First-principles data

Task: estimate the r2SCAN+rVV10 result for P(Te) (site 2 of 3) in tsumoite (bismuth monotelluride) (1 of 18 replaced) (remark: doubtful: the moment doesn't fit the electron count, so bands are partly filled on this k-mesh).
Answer: net spin moment of the cell 0.554 μB and largest spin moment on one atom 0.052 μB

Q: What does PBEsol give for Si(P) in a sheet of MgP2SnS6 (1 of 6 replaced)?
A: The substitution energy is -0.65 eV.

Task: estimate the PBE result for V(W)^0 (site 1 of 2) in WMoS3Se [#156] (36-atom supercell, elemental reference states) (remark: doubtful: it includes the strain energy of another functional's geometry).
Answer: defect formation energy 6.15 eV

Task: estimate the PET-OMat-S (machine-learned potential) result for PtNiSi2 [#26].
Answer: volume 13.7 Å³ per atom

Task: estimate the PBE result for ZrTi2N3 [P-3m1].
Answer: lattice constant a 3.092 Å and lattice constant c 7.561 Å

Q: What does PBE give for the BaSrF2I2 (010) surface [#11] (4.6-Å-thick slab)?
A: The ionization potential is 6.31 eV.

Q: What does WC give for a sheet of HfTiS2Se2 [#10] (2 monolayers) (remark: doubtful: the gap is so narrow that the bands may be crossed or inverted)?
A: The calculated band gap is 0.02 eV.

Task: estimate the PBEsol result for Ag3Bi [#221] (remark: doubtful).
Answer: density of states within about 0.4 eV of the Fermi level 0.309 states/eV per atom

Q: What does r2SCAN give for the zinc-blende aluminium nitride (110) surface (7.7-Å-thick slab)?
A: The surface energy is 2.55 J/m².

Q: What does PBEsol give for Mg2Cd2SnSiO8 [#44]?
A: The mean electron mass is 0.26 electron masses.

Task: estimate the PBE result for N(O) (next to 2 Nb and 1 Ta) in TaNbO5 [#31] (1 of 20 replaced).
Answer: substitution energy 4.64 eV

Task: estimate the HSE06 result for a (110) film of SnPtTe4 (~11 Å thick ({100} of the parent cubic lattice)).
Answer: calculated smallest direct gap 0.466 eV

Q: What does PBE give for Cd4SeS2Te [#6]?
A: The volume is 29.4 Å³ per atom.

Q: What does PBE give for the (001) surface of PdSe2 [Pa-3] (12.5 Å film)?
A: The work function is 4.93 eV.
Experiment gives PdSe2 (puckered pentagonal layered, Pbca) a work function of 4.88 eV (film, 20 layers, Kelvin probe force microscopy).

Task: estimate the r2SCAN result for the L21 Ru2FeSn (110) surface (8.7-Å-thick slab).
Answer: net moment 1.14 μB per atom

Task: estimate the PBEsol result for Fe2CoNi [P4/mmm].
Answer: lattice constant a 2.868 Å, lattice constant c 5.348 Å, density 8.655 g/cm³, mean distance to the nearest neighbour 2.428 Å and shortest distance between two atoms 2.426 Å